Within r2SCAN+rVV10, Eu(PF6)Cl (P63/mmc) is found to have a density of 4.18 g/cm³, an energy above competing phases of 14 meV/atom and a cohesive energy of 4.49 eV/atom.
Within r2SCAN+rVV10, rhombohedral K3As7 (No. 148) is found to have a calculated band gap of 1.41 eV.
Within r2SCAN+rVV10, PbBe(OH)4 (C2) is found to have a density of 5.35 g/cm³ and a cohesive energy of 4.24 eV/atom.
Within r²SCAN, Lu3Mn3Ga2Si (P-62m) is found to have a volume of 18.8 Å³ per atom. When it is measured, the volume is 18.78 Å³/atom (diffraction).
Within HSE, monoclinic HfPbTl2S4 (No. 10) is found to have a calculated band gap of 0.62 eV.
Within GGA-PBE, tetragonal CdRaSbP (No. 129) is found to have a density of 6.71 g/cm³, a cohesive energy of 2.62 eV/atom and a states at Fermi level of 0.12 per eV per atom.
Within r²SCAN, tetragonal TlNaF4 (No. 141) is found to have a net magnetic moment of 0.00 μB per atom.
monoclinic Ta3SI7 (No. 8) was studied in r2SCAN+rVV10, where its calculated band gap equals 0.72 eV.